Q: What does PET-OMat-S (machine-learned potential) give for TaP [Fm-3m]?
A: The mean atomic volume is 16.2 Å^3/atom.

Task: estimate the MACE-MPA-0 (machine-learned potential) result for CrTaO4 [Cmmm].
Answer: arithmetic mean of the Voigt and Reuss shear moduli 100.0 GPa, E_VRH 258.1 GPa, ν (Hill average) 0.290, isotropic aggregate V_P 6.806 km s⁻¹, v_t (polycrystal) 3.704 km s⁻¹ and θ_D from elastic constants 548.7 K
In the lab, CrTaO4 (alloy, P42/mnm) shows a shear modulus of 107 GPa and a Young's modulus of 268 GPa.

Q: What does PBE+D3(BJ) give for titanium molybdenum niobium sulfide (TiMo2NbS8) [P3m1] (-1% equibiaxial strain in (0001))?
A: The lattice parameter a is 3.190 Å, the lattice parameter c is 23.87 Å, the ρ is 4.652 g/cc, the mean nearest-neighbour distance is 2.413 Å, the minimum first-shell distance around S is 2.393 Å and the largest S–ligand distance in the first coordination shell is 2.444 Å.

Q: What does DFT-PBE give for indium yttrium aluminum nitride (InYAl2N4) [P-42m] (+0.5% equibiaxial strain in (110))?
A: The calculated energy band gap is 1.26 eV.

Q: What does DFT-PBE give for La2FeNiGa4 [Amm2] (+3.6% biaxial strain in the (001) plane)?
A: The net magnetization is 0.28 Bohr magnetons per atom.

Task: estimate the DFT-r2SCAN result for Mn3Ni3SbP2 [P-6] (in the unit cell of Mn3Ni3AsP2).
Answer: density of electronic states g(E) within roughly 0.2 eV on either side of the Fermi level 0.588 states/eV per atom, DOS spin polarization near E_F -15.64 % and highest spin magnetic moment among all atomic sites 2.961 μB

Task: estimate the HSE06@PBE result for Zn2As2O7 [C2/m] (+2.4% biaxial strain in the (010) plane).
Answer: calculated energy band gap 3.50 eV

Task: estimate the DFT-r2SCAN result for SrCr2Si2O8 [P-3c1].
Answer: net magnetization 0.00 Bohr magnetons per atom